DFT (PBE) predicts that Sc₂ZnO₄ spinel has a lowest zone-center optical phonon frequency (negative if imaginary) of 111.6 cm^-1. DFT (PBE) predicts that α-GaPO₄ (-1.5% biaxial strain parallel to (0001)) has a cell parameter a of 4.935 angstrom, a lattice parameter c of 11.34 angstrom, a density ρ of 3.430 g cm⁻³, a mean distance to the closest neighbouring atom of 1.595 angstrom, a minimum first-shell distance around P of 1.547 angstrom and a longest P–X distance (X = first-shell neighbor) of 1.547 angstrom. In experiments on unstrained GaPO4 (P3121), a = 4.9, c = 11.05 Å (single crystal) and the density is 3570 kg/m³. PET-OMat-S (machine-learned potential) gives AgInSe₂ (R3̄m) (+0.8% [11̄00] uniaxial strain) an atomic volume of 23.1 Å³/atom. When unstrained AgInSe2 (I-42d) is measured, the volume is 27.27 Å³/atom (diffraction). TPSS predicts that rock-salt InN (Fm-3m) has an atomic volume of 12.9 Å³/atom. Experiment gives InN (P63mc) a volume of 15.39 Å³/atom (diffraction). SevenNet-0 (machine-learned potential) gives K3TaNb2O9 (P4/mmm) (+2.25% shear strain between [001] and [110]) an energy difference ΔE with respect to the unstrained lattice of -1.281 meV per atom and a shear stress τ of 1.824 GPa. DFT (PBEsol) predicts that a sheet of AuCuO₄Br₂ has a conduction band minimum below the vacuum level of 5.49 eV. PET-MAD-S 1.6 (machine-learned potential) predicts that Cr3Ru3P2 (Pm) (+2% biaxial strain in the (010) plane, other dimensions held) has an energy difference ΔE with respect to the unstrained lattice of 18.70 meV per atom and a direction-averaged in-plane stress σip (positive for tension) of 11.42 GPa. DFT (PBE) gives Fe₃Co₂Pt (Cmmm) a DOS within ~0.2 eV of EF of 0.952 states/eV per atom, a spin polarization near the Fermi level of -71.92 % and a max. atomic spin moment ms of 2.894 Bohr magnetons. PET-MAD-S 1.6+D3(BJ) (machine-learned potential) gives Al₆PAs₃Sb₂ (Pmm2) a ΘD (elastic) of 358.5 K. DFT (PBEsol) predicts that ordered ScGa₀.₅Al₀.₅O₃ (P6̄m2) has a cell parameter a of 3.257 angstrom, a lattice parameter c of 11.62 angstrom, a density ρ of 4.397 g cm⁻³, a mean distance to the closest neighbouring atom of 1.939 angstrom, a minimum first-shell distance around O of 1.856 angstrom and a longest O–X distance (X = first-shell neighbor) of 2.129 angstrom. PBE+U predicts that Cr₂Ti₄O₁₁ (C2/m) has a net spin moment of 0.35 μ_B/atom. PET-OMAD-S+D3(BJ) (machine-learned potential) gives rutile TiO₂ an atomic volume of 10.2 Å³/atom. As measured, it has a volume of 10.39 Å³/atom (300 K, diffraction). DFT (PBE) gives V2O5 (R-3m) an atomic volume of 17.9 Å³/atom. Measurements on V2O5 (Pmmn) find a volume of 12.80 Å³/atom (292 K, diffraction). DFT (PBEsol) gives LaPd₂In (P6₃/mmc) (external pressure of 4 GPa) an atomic volume of 20.5 Å³/atom. Experiment gives LaPd2In (P63/mmc) at ambient pressure a volume of 21.84 Å³/atom (293 K, diffraction). DFT (PBEsol) gives MoPdSi (F4̄3m) a net spin moment of 0.54 μ_B/atom. DFT (PBE) predicts that LaAlO₃ (I4/mcm) has a calculated VBM–CBM gap of 3.57 eV. Experimentally, LaAlO3 (perovskite) has a band gap of 5.6 eV (d-state bandgap). DFT (PBEsol) predicts that LaMg₂Ge₂ (P3̄m1) has a ΔHf of -0.49 eV/atom. DFT-LDA gives AlGaS₂Te (Imm2) (remark: doubtful) an average electron effective mass of 0.36 m₀. DFT (PBEsol) predicts that ordered InSb₀.₂₅As₀.₇₅ (P3m1) (+1.6% biaxial strain parallel to (0001)) has an energy difference ΔE with respect to the unstrained lattice of 4.601 meV per atom and a direction-averaged in-plane stress σip (positive for tension) of 1.546 GPa. PBE+D3(BJ) predicts that BeCl2 (P-3m1) (+1.6% uniaxial strain along [1-100]) has an atomic volume of 17.5 Å³/atom. Experimentally, unstrained BeCl2 (Ibam) has a volume of 22.58 Å³/atom (diffraction). WC+SOC predicts that NbP (P6̄m2) (-2.25% biaxial strain parallel to (101̄0)) has a DOS within ~0.2 eV of EF of 0.325 states/eV per atom and an average vF of 3.287 10⁵ m/s. DFT (PBEsol) gives Ga₆P₅As (P3m1) (remark: doubtful) a static εr of 13.1. DFT (PBEsol) gives LaPrZn₆Si₄ (P6/mmm) (-2.4% biaxial strain parallel to (0001)) a calculated VBM–CBM gap of 0.00 eV. DFT (PBE) predicts that Ba₃HfTi₂O₉ (Pmm2) (-0.8% [010] uniaxial strain) (remark: doubtful) has a harmonic average of the effective mass of holes over crystal directions of 1.338 m₀. SevenNet-l3i5 (machine-learned potential) predicts that InVSi₂S₂ (P4mm) (remark: doubtful: it relaxed to a cell whose proportions differ from the given one's by over 8%) has a ΔHf of -0.21 eV/atom. SevenNet-0 (machine-learned potential) predicts that PtPd₂ (I4/mmm) (-1% [100] uniaxial strain) has an energy difference ΔE with respect to the unstrained lattice of 0.793 meV per atom and a uniaxial stress σ (positive in tension) of -1.670 GPa. DFT-LDA predicts that Ge (Cmcm) (remark: without LO-TO splitting) has a highest phonon wavenumber at q = 0 (without LO–TO splitting) of 309 cm^-1. Experimentally, Ge (diamond, Fd-3m) has a highest zone-centre phonon of 300.7 cm⁻¹ (single crystal, 298 K, Raman scattering). PBE+U gives KCoFeF6 (P321) an atomic volume of 14.9 Å³/atom. GFN1-xTB (tight binding) predicts that AlB₃N₄ (Amm2) (external pressure of 0.5 GPa) (remark: doubtful: it relaxed to a cell whose proportions differ from the given one's by over 8%) has an atomic volume of 11.6 Å³/atom. DFT (PBEsol) gives ordered HgSe₀.₂Te₀.₈ (R3m) (in the unit cell of Cd₅SeTe₄) a calculated VBM–CBM gap of 0.00 eV. DFT (PBEsol) predicts that cubic Laves phase SrIr₂ (-1% biaxial strain parallel to (001)) has a DOS within ~0.2 eV of EF of 1.023 states/eV per atom, an energy difference ΔE with respect to the unstrained lattice of 2.443 meV per atom and a direction-averaged in-plane stress σip (positive for tension) of -2.158 GPa. r²SCAN+rVV10 gives anti-CdI2-type Ti₂O ((0001) plane strained biaxially by +1.5%, remaining dimensions unchanged) a calculated VBM–CBM gap of 0.00 eV.